r2SCAN linear response run on CoFe3O6 (R32), transition: Néel finished: Curie-Weiss temperature from linear response = -1160 K
r2SCAN+rVV10 run on rhombohedral O3 Pb1 Sn1 (R-3, rhombohedral) finished: calculated energy band gap = 3.41 eV [experiment: O3 Pb1 Sn1 (Fd-3m): band gap 2.8 eV (powder, UV-vis diffuse reflectance)]